PBE+D3 gives cubic caesium silver antimony chloride (uniaxially strained by -2% along [001]) a calculated direct band gap of 2.369 eV.

GW (G0W0 from LDA) gives wurtzite BeTe (P63mc) (-1.2% biaxial strain in the (0001) plane) a calculated direct band gap of 3.877 eV. In the lab, unstrained BeTe (F-43m) shows a smallest direct gap of 4.1 eV (298 K).

HSE predicts that ordered Hf0.5Ti0.5O2 (P-4m2, No. 115) (at 9 GPa) has a calculated direct band gap of 4.002 eV.

HSE06@PBE predicts that a two-dimensional crystal of GeBi2Te4 (uniaxial strain of +1% in the sheet plane, transverse to the shortest primitive vector) has a calculated direct band gap of 0.956 eV.

HSE06@PBE gives a two-dimensional crystal of cadmium(II) selenide a calculated direct band gap of 2.414 eV.

LAK predicts that TiRuO3 (R3c, No. 161) has a calculated direct band gap of 0.648 eV.

GGA-PBE gives HfZr2TiO8 (I-42m, No. 121) (uniaxially strained by -0.8% along [001]) a calculated direct band gap of 3.563 eV.

rSCAN gives dilithium carbonate (C2/m, No. 12) a calculated direct band gap of 5.338 eV. Experimentally, Li2CO3 (C2/c) has an optical gap of 7.5 eV (roughly, between 7.1 and 7.6 eV by the onset's assumed shape, at 295 K, by reflection electron energy loss spectroscopy).

HSEsol gives B1 thallium monochloride (lattice fixed to that of KCl) a calculated direct band gap of 2.620 eV. As measured, unstrained TlCl (Pm-3m) has a smallest direct gap of 3.42 eV.

WC gives rutile NiF2 (P42/mnm) a calculated direct band gap of 1.238 eV. Experiment gives it a band gap of 9.0 eV.

GGA-PBE gives Pb2BiNbO6 (Amm2) a calculated direct band gap of 2.026 eV.

HSE06@PBE predicts that In2Sb2S3Te3 (Cm, No. 8) has a calculated direct band gap of 1.088 eV.